compound  symmetry  case  method  calculated band gap [eV]  experiment
AuNO₂F₆  P2/m, #10  at p = 1.5 GPa  r2SCAN+D3(BJ)  2.42  -
HgCdSTe  P3m1, #156  -  DFT-HSE06  0.39  -
Cu2SiTe3  Cmc21  -  GW (G0W0 from r2SCAN)  0.65  -
Cr₃MnAl₂  P4mm, #99  -  DFT-HSE06  0.00  -
Ru₂CoAl₄  R3̄m, #166  -  r2SCAN+SOC  0.00  -
Mg₂Ge₂PBiAs₂  C2, #5  -  sX-LDA  0.68  -
GaAl₂Sb₃  P3m1, #156  -  GW (G0W0 from PBE)  0.97  -
Fr₂CsAgF₆  Fm3̄m, #225  -  DFT-HSE06  0.00  -
Bi4O7  P-1  -1% biaxial strain in the (001) plane  evGW0@r2SCAN  2.45  unstrained Bi4O7 (P-1): band gap 1.82 eV (powder, UV-vis diffuse reflectance)
TaNb₂Co₂Mo  Cmmm, #65  -  DFT (LDA)  0.00  -
YGaN2  P-4m2  +0.5% uniaxial strain along [100]  CAM-B3LYP  4.58  -
Hf₂TaNbSiGe  C2/c, #15  -  OFR2  0.00  -